Simulation summary

formula	space group	system	experiment	functional	remark	result
hexagonal YCr<sub>6</sub>Ge<sub>6</sub>	P6/mmm	-0.5% [0001] uniaxial strain	-	PBEsol	-	density of states within about 0.4 eV of the Fermi level 0.805 states/eV per atom; energy relative to the unstrained cell 0.484 meV/atom; uniaxial stress, positive in tension -1.858 GPa
monoclinic Pb<sub>4</sub>SSe<sub>2</sub>Te	Pm	-	-	LDA	-	formation energy -0.46 eV/atom
monoclinic ordered Ge<sub>0.75</sub>Si<sub>0.25</sub>O<sub>2</sub>	C2/m	+0.75% [100] uniaxial strain	-	PET-OMat-S+D3(BJ) (machine-learned potential)	-	energy relative to the unstrained cell 0.293 meV/atom; uniaxial stress, positive in tension 1.370 GPa
orthorhombic Ta<sub>2</sub>O<sub>5</sub> (tantalum pentoxide)	Cmmm	+1% biaxial strain parallel to (001)	-	AM05	-	hole mass (harmonic mean over directions) 2.216 m_e; energy relative to the unstrained cell 4.405 meV/atom; mean in-plane stress, positive in tension 5.564 GPa
WTa₂CN₂	Amm2	-	-	PET-MAD-S 1.6 (machine-learned potential)	-	volume 10.7 Å³/atom
ZrHfMo2Si4	Pmm2	-	-	PET-OMat-S (machine-learned potential)	without LO-TO splitting	highest zone-center phonon 379 cm-1
Mo2S3Se	-	sheet, +1.5% uniaxial strain along a shortest lattice vector	-	SCAN	-	hole mass (harmonic mean over directions) 2.525 m_e
orthorhombic PbBr<sub>2</sub> (lead bromide)	Cmce	+1% biaxial strain parallel to (001)	unstrained PbBr2 (Pnma): optical gap 3.93 eV (8 K, two-photon excitation spectroscopy)	HSE06	-	calculated smallest direct gap 3.317 eV
trigonal MoReS<sub>3</sub>Te	P3m1	-1.5% biaxial strain parallel to (0001)	-	PBE+D3(BJ)	-	volume 18.1 Å³/atom
hexagonal LiCo<sub>6</sub>P<sub>4</sub>	P-6m2	-	-	PBEsol	-	volume 10.8 Å³/atom
LaRu3SiSb	P-6m2	-	-	PBE	-	density of states within about 0.2 eV of the Fermi level 0.858 states/eV per atom
hexagonal W<sub>2</sub>Mo<sub>5</sub>N<sub>7</sub>	P-6m2	+1% biaxial strain parallel to (0001)	-	r²SCAN	-	density of states within about 0.4 eV of the Fermi level 0.559 states/eV per atom; energy relative to the unstrained cell 4.266 meV/atom; mean in-plane stress, positive in tension 6.827 GPa
monoclinic Co<sub>3</sub>NiCu<sub>2</sub>	Cm	-	-	PBE	-	formation energy 0.07 eV/atom
orthorhombic W<sub>2</sub>CoPtP<sub>2</sub>	Pmn2<sub>1</sub>	-1% biaxial strain parallel to (001)	-	PBE	-	density of states within about 0.4 eV of the Fermi level 0.618 states/eV per atom; energy relative to the unstrained cell 3.419 meV/atom; mean in-plane stress, positive in tension -3.948 GPa
Ge3Si	R3m	-	-	PW91	-	volume 23.1 Å³/atom
hexagonal ZnSiN<sub>2</sub> (zinc silicon nitride)	P-6m2	at 1.5 GPa	-	rev-vdW-DF2	-	volume 11.8 Å³/atom
Ti2Ag	I4/mmm	+3% uniaxial strain along [110], other dimensions held	-	LDA	without LO-TO splitting	highest zone-center phonon 292 cm-1
GeSe (germanium selenide)	-	isolated sheet, biaxial in-plane strain ε = -3%	-	PBEsol	-	mean distance to the nearest neighbour 2.518 Å; height between the outermost atoms 2.719 Å; shortest distance from Ge to its first shell of neighbours 2.518 Å; longest distance from Ge to its first shell of neighbours 2.664 Å
trigonal Ge<sub>5</sub>C<sub>7</sub>	P3m1	-1% biaxial strain parallel to (0001)	-	rVV10	-	strain normal to the (0001) plane 0.084 %
hexagonal NbFeB	P-62m	-	volume 11.22 Å³/atom (diffraction)	MACE-MPA-0 (machine-learned potential)	-	volume 10.9 Å³/atom
rhombohedral Hf<sub>3</sub>V<sub>2</sub>CN<sub>4</sub>	R3m	-	-	TPSS	doubtful: it includes the strain energy of another functional's geometry	formation energy -1.35 eV/atom
Al2TaNbO8	Cm	+1.5% biaxial strain in the (001) plane	-	PBE	-	longest distance from Al to its first shell of neighbours 2.012 Å; strain normal to the (001) plane -0.867 %
orthorhombic Na<sub>2</sub>CuP	Cmcm	-	-	PBE	doubtful: it includes the strain energy of another functional's geometry	formation energy -0.38 eV/atom
orthorhombic ordered Sn<sub>0.5</sub>Ge<sub>0.5</sub>O<sub>2</sub>	Cmmm	+1% biaxial strain parallel to (001)	-	rigid-ion Morse (force field)	without LO-TO splitting	highest zone-center phonon 894 cm-1
orthorhombic RuNi<sub>2</sub>	Amm2	-	-	PBE	-	calculated band gap 0.00 eV
tetragonal Cs<sub>2</sub>SnPbCl<sub>6</sub>	P4/mmm	-	-	PBEsol	-	volume 34.5 Å³/atom
rhombohedral HfWCN	R3m	-	-	PBE	-	volume 11.2 Å³/atom
tetragonal K<sub>2</sub>VBiO<sub>6</sub>	P4/mmm	at 4 GPa	-	PBEsol	-	lattice constant a 3.988 Å; lattice constant c 7.903 Å; density 5.736 g/cm³; mean distance to the nearest neighbour 2.081 Å; mean distance from the V site to its 6 nearest neighbours 1.931 Å
Na2Ge2Se5	Cmcm	-2.4% uniaxial strain along [010]	Na2Ge2Se5 (Cmcm): a = 13.507, b = 13.363, c = 11.034 Å (diffraction, on the paper's own axes); unstrained Na2Ge2Se5 (orthorhombic, first modification): density 4.07 g/cm³ (X-ray density)	PBEsol	-	lattice constant a 13.50 Å; lattice constant b 13.05 Å; lattice constant c 11.00 Å; density 4.016 g/cm³; mean distance to the nearest neighbour 2.488 Å; shortest distance from Se to its first shell of neighbours 2.303 Å
PbO	-	sheet	-	HSE03	-	electron affinity 1.80 eV
HfSe<sub>2</sub> (hafnium diselenide)	-	isolated sheet, biaxial in-plane strain ε = +1.6%	-	r²SCAN	-	ionization potential 6.09 eV
Sr₂RuSnO₆	P4/mmm	under an applied pressure of 5 GPa	-	r²SCAN	-	lattice constant a 5.632 Å; lattice constant c 3.952 Å; density 6.503 g/cm³; mean distance to the nearest neighbour 2.139 Å